Simulation summary

1. SrSiF (R-3m): SOGGA11 (remark: doubtful: it relaxed to a cell whose proportions differ from the given one's by over 8%) volume 23 Å³/atom
2. selenium dioxide (P4_2/mbc), +0.75% shear strain between [110] and [001]: r2SCAN+D3(BJ) calculated band gap 4.0 eV
3. ordered In0.5Al0.5P (P-4m2), +1.5% biaxial strain in the (100) plane: GFN1-xTB (tight binding) energy relative to the unstrained cell 3.973 meV/atom, mean in-plane stress, positive in tension 1.776 GPa
4. MgZn2S3 (P3m1), at 0.5 GPa: HSE06+BSE refractive index at 589 nm with excitons 2.472
5. MgAg2Sn (P4/mmm): BEEF-vdW volume 21 Å³/atom
6. Mg5HgO6 (P2/m): HSE06+BSE refractive index at 589 nm with excitons 2.009
7. BeMn3Te4 (P3m1): DFT-PBEsol (remark: not the ground state) elastic constant C13 32.59 GPa, elastic constant C33 86.48 GPa, elastic constant C44 10.08 GPa, largest spin moment on one atom 4.345 μB, Poisson's ratio (Hill average) 0.353, longitudinal speed of sound in a polycrystal 3.313 km/s
8. C2HgN2S2 (P2_1/c): MACE-MPA-0+D3(BJ) (machine-learned potential) (remark: without LO-TO splitting) highest zone-center phonon 2167 cm-1 [measured: C2HgN2S2 (C2/m): highest zone-centre phonon 2112 cm⁻¹ (Raman spectroscopy)]